Crystal  Symmetry  System  Method  Calculated bandgap energy [eV]  experiment
Rb4SnO4  P-1  -  HSE06@PBE  3.70  -
CsCl-type CsF  Pm3̄m  -  DFT (LDA)  6.05  CsF (Fm-3m): band gap = 9.9 eV
Pt4S3Se5  P3m1  -0.8% biaxial strain in the (0001) plane  DFT (LDA)  0.00  -
PdSe  P4₂/m  [110] axis strained by -3.6%, remaining dimensions unchanged  RPBE  0.00  unstrained PdSe (P42/m): band gap = 0.2 eV (thermal gap)
TaSe₂  -  two-dimensional structure, in-plane uniaxial ε = -1%, ⊥ shortest lattice translation  WC  0.00  -
GePb₃C₃Sn  Pm  biaxially strained by +2% in the (100) plane, cell otherwise fixed  RPBE  0.00  -
buetschliite (K₂CaC₂O₆)  -  [11̄00] axis strained by +4.5%, remaining dimensions unchanged  HSE06@PBE  6.30  -
In₂GaAs₃  P3m1  fixed In₂GaP₃ cell  DFT-r2SCAN  0.52  -